Simulation summary

According to PET-OMAD-S (machine-learned potential), PtNiAl2 (No. 225) has a bulk modulus of 172 GPa.
At the GGA-PBEsol level, CaZrSb2 (Cm) shows a volume of 27.5 Å³ per atom.
According to HSE, GeSe (R-3m) has a calculated smallest direct gap of 0.405 eV. When GeSe (Pnma) is measured, the smallest direct gap is 1.15 eV (single crystal, room-temperature absorption).
At the HSE level, NaGeAs (No. 186) shows a calculated smallest direct gap of 1.285 eV.
According to HSE, delafossite CuAlO2 (No. 166) has a formation energy of -2.19 eV per atom.
At the HSE level, ordered Mg0.5Zn0.5S (No. 156) (+1% uniaxial strain along [1-100]) shows a calculated band gap of 3.62 eV.
According to LDA, Zr3ON (No. 155) has a density of states within about 0.2 eV of the Fermi level of 0.447 states/eV per atom.
At the GGA-PBEsol level, Pt2Ge (I4/mmm) shows a volume of 16.4 Å³ per atom.
At the mBEEF level, RbScC2O6 (No. 148) (remark: doubtful: it includes the strain energy of another functional's geometry) shows a formation energy of -2.37 eV per atom.
According to GGA-PBEsol, SrMgAl (No. 129) has a resistivity at 300 K of 23.7 μΩ cm.
According to vdW-DF-C09, BaCdAu2Zn (No. 22) (remark: doubtful) has a density of states within about 0.4 eV of the Fermi level of 0.442 states/eV per atom.
At the HSE level, γ-TiCu (P4/nmm) (-3% biaxial strain in the (110) plane) (remark: without LO-TO splitting) shows a highest zone-center phonon frequency of 341 cm⁻¹.